DFT results

r2SCAN meta-GGA predicts that tetragonal LaPtGe3 (I4mm) has a volume per atom of 20.3 Å^3/atom. DFT (PBEsol) predicts that orthorhombic ZrCoGa2 (Cmcm) has a volume per atom of 14.9 Å^3/atom. DFT (PBEsol) predicts that tetragonal Ca4Cu8SiGeAs6 (I-42m) has a volume per atom of 16.9 Å^3/atom. PET-OMat-S (machine-learned potential) predicts that tetragonal Fe7Si (I4/mmm) has a volume per atom of 11.2 Å^3/atom. PET-MAD-S 1.6 (machine-learned potential) predicts that cubic Se (Pm-3m) has a volume per atom of 22.3 Å^3/atom. In the lab, Se (P21/c) shows a volume of 29.25 Å³/atom (150 K, diffraction). PET-OMat-S (machine-learned potential) predicts that Co2Ni (I41/amd) has a volume per atom of 10.8 Å^3/atom. PET-MAD-S 1.6 (machine-learned potential) gives BaIr2In5 (Immm) a volume per atom of 24.3 Å^3/atom. DFT (PBEsol) gives hexagonal ZrCuAl (P-6m2) a volume per atom of 16.5 Å^3/atom.